Formula, Space group, System, Theory, Remark, Computed VBM–CBM gap [eV], experimental value
Mg5STe4, I-4m2, "(100) surface, film 6.7 angstroms in thickness", r2SCAN meta-GGA, "doubtful: the cells may differ in a second way, such as a distortion that only some of them made, so their differences needn't come from the stated change", 2.6, -
La3RhSe2, -, "(001)-oriented slab, roughly 9 angstroms thick, using the ordered phase's crystallographic axes, outermost selenium atoms replaced by tellurium", BLYP, -, 0.0, -
Li2TeS3, P21/c, "(010) surface, film 17.0 angstroms in thickness", TASK, -, 1.2, "bulk Li2TeS3 (P21/c): band gap 1.95 eV (powder, diffuse reflectance)"
Zr5AlPb2, I4/mcm, "(101) surface, film 12.3 angstroms in thickness", BEEF-vdW, -, 0.0, -
RhPt, P4/nmm, "(101) surface, 10.2 Å film", HSE06 hybrid DFT, -, 0.0, -
Sc6As2S, C2/m, -, BEEF-vdW, -, 0.0, -
VCoNi2Si5, Imm2, "(010) surface, film 7.6 angstroms in thickness", HISS, -, 0.0, -
Sc4Ru3Si, -, "(110)-oriented slab, roughly 9 angstroms thick, using the ordered phase's crystallographic axes, outermost ruthenium atoms replaced by iridium", HSE06 hybrid DFT, -, 0.0, -